First-principles data

HSE06+D3 run on C₁₀H₈BCl₂N₂ (P1̄), at 4 GPa finished: longest N–X distance (X = first-shell neighbor) = 1.504 Å, volume change = -17.00 %
DFT (r2SCAN) run on W₃TaB₄ (Amm2), +1% biaxial strain in the (100) plane finished: longest W–X distance (X = first-shell neighbor) = 2.549 Å, εzz (z normal to the (100) plane) = -0.728 %
DFT (r2SCAN) run on Ir2Pd2CoNi3Si4 (Fmm2) finished: atomic volume = 12.3 A^3/atom
TPSS run on Ca2FeCuO4 (Cmmm) finished: N(E) within ~0.2 eV of EF = 0.257 states/eV per atom, spin polarisation near the Fermi level = -35.25 %, largest local spin magnetic moment μ_spin = 2.859 μB
r2SCAN+rVV10 run on Cr₂OSBr₂ (Pmmn), at 1 GPa finished: largest local spin magnetic moment μ_spin = 2.745 μB
DFT-PBEsol run on Lu₃IrO (R3̄c) finished: atomic volume = 18.2 A^3/atom
rev-vdW-DF2 run on La₃Mg₄Lu (P4/mmm) finished: computed Eg = 0.00 eV
rev-vdW-DF2 run on C₁₆H₁₀O₄S₁₀ (P1̄), at 1 GPa finished: atomic volume = 12.5 A^3/atom; vs measured: C16H10O4S10 (P-1) at ambient pressure: volume = 13.41 Å³/atom (110 K, diffraction)
hybrid DFT (HSE06) run on HfNi₇ (P6̄m2) (remark: doubtful: the cell isn't fully relaxed) finished: N(E) within ~0.2 eV of EF = 0.348 states/eV per atom, spin polarisation near the Fermi level = -38.14 %, largest local spin magnetic moment μ_spin = 1.143 μB
DFT (r2SCAN) run on Y₂Ni₃ZnGe₄ (P4̄m2), at 4 GPa finished: volume change = -3.000 %
DFT (r2SCAN) run on ordered Cd₀.₅Zn₀.₅O (P3m1), -1% uniaxial strain along [1-100] finished: mean ε_trans = 0.369 %
r2SCAN+D3(BJ) run on C₁₈H₁₀Cl₂O₂S₂ (P1̄), -2.4% uniaxial strain along [100] finished: computed Eg = 1.38 eV; vs measured: unstrained C18H10Cl2O2S2 (P-1): optical gap = 2.08 eV (295 K, optical spectroscopy)
DFT-PBEsol run on RhNiCu2Al4 (Immm) finished: bulk modulus B = 161 GPa
HISS run on FeSi₂ (P6/mmm) finished: N(E) within ~0.2 eV of EF = 0.250 states/eV per atom, spin polarisation near the Fermi level = -6.99 %, largest local spin magnetic moment μ_spin = 3.238 μB, total energy with respect to the Cmce structure = 292.3 meV/atom
N12 run on Ti₂PtSiGe (I4/m) finished: formation enthalpy = -0.96 eV/atom
HSEsol run on cubic perovskite BaRuO₃ (Pm3̄m), at 12 GPa finished: net magnetization = 0.40 μ_B/atom; vs measured: BaRuO3 (3C cubic perovskite, Pm-3m) at ambient pressure: saturation moment per atom = 0.16 μB
DFT-PBEsol run on Ni₄Sn₃In (Cm) finished: formation enthalpy = -0.25 eV/atom
DFT (r2SCAN) run on UPS (P4/nmm) finished: formation enthalpy = -1.49 eV/atom
WC run on PdHgF6 (R-3) finished: formation enthalpy = -1.59 eV/atom
DFT-PBEsol run on Pt4CuZn3 (I4/mmm) finished: bulk modulus B = 209 GPa
DFT-PBEsol run on Al₃Ga₃S₆TeSe₂ (Cm), +3% biaxial strain in the (001) plane finished: atomic volume = 23.9 A^3/atom
HSE12 run on CaCd₂S₃ (C2/m), on the lattice of CaMg2S3 finished: bulk modulus B = 109 GPa
PET-OMAD-S (machine-learned potential) run on Mg5PbSSe5 (R3) finished: Voigt–Reuss–Hill shear modulus = 10.37 GPa, Young's modulus (Voigt–Reuss–Hill average) = 28.65 GPa, c11 = 57.98 GPa, c12 = 41.65 GPa, c13 = 31.24 GPa, c33 = 45.41 GPa
DFT (r2SCAN) run on InSe, sheet, +1.6% uniaxial strain along a shortest lattice vector, other dimensions held finished: electron effective mass = 0.19 mₑ
DFT (r2SCAN) run on MgCdHg₂Te₄ (P3m1) finished: electron effective mass = 0.04 mₑ
hybrid DFT (HSE06) run on Mn₄FeIr₃ (I4/mmm) finished: net magnetization = 2.64 μ_B/atom
DFT-PBEsol run on Ba₂BiI (R3̄m) (remark: doubtful) finished: εs = 15.0
DFT-PBEsol run on PuCo3C (Pm-3m) finished: minimum optical phonon frequency ω_min at the Γ point (imaginary modes negative) = -38.58 cm⁻¹
hybrid DFT (HSE06) run on Au2HgSiSSe3 (Cm) (remark: doubtful: it relaxed to a cell whose proportions differ from the given one's by over 8%) finished: computed minimum direct band gap = 1.631 eV, orientationally averaged effective hole mass (harmonic average) = 0.497 mₑ
DFT (LDA) run on MgIr₂Ga₂ (P4/mbm), at 6 GPa finished: atomic volume = 14.3 A^3/atom
hybrid DFT (HSE06) run on MnHgTe₂ (R3̄m), spins parallel finished: largest local spin magnetic moment μ_spin = 3.985 μB
TASK run on Hf₄SnS₉Se (P3m1) finished: electron effective mass = 0.59 mₑ